Calculated properties

Task: estimate the optB86b-vdW result for Fe3Pt6MnNi2 (C2/m) (remark: not the ground state).
Answer: net moment 1.31 μB/atom

Task: estimate the DFT-PBEsol result for Cs2NaMoF6 (Fm-3m, cubic).
Answer: net moment 0.30 μB/atom

Q: What does HSEsol give for Ba2MnTeO6 (Fm-3m, cubic) (remark: not the ground state)?
A: The net moment is 0.50 μB/atom.

Q: What does MS-B86bl give for CoNi3Ag2 (P2/m, monoclinic) (fixed CoNi3Cu2 cell)?
A: The net moment is 0.55 μB/atom.

Q: What does DFT (r2SCAN) give for Nb10FeRe (I4/mmm, tetragonal)?
A: The net moment is 0.05 μB/atom.

Task: estimate the PBEsol+SOC result for MnZn3Te4 (P-42m, tetragonal) ((110) biaxial strain, ε = +1.6%).
Answer: net moment 0.00 μB/atom

Q: What does r2SCAN+SOC give for Heusler Co2FeSi (uniaxial strain ∥ [001]: -2.4%)?
A: The net moment is 1.49 μB/atom.
When unstrained Co2FeSi (L2_1 Heusler, Fm-3m) is measured, the saturation moment per atom is 1.492 μB (5 K, SQUID magnetometry).

Task: estimate the hybrid DFT (HSE06) result for CrCuTe4 (P2/m, monoclinic) (+3% (100) biaxial strain, out-of-plane dimension fixed).
Answer: net moment 0.51 μB/atom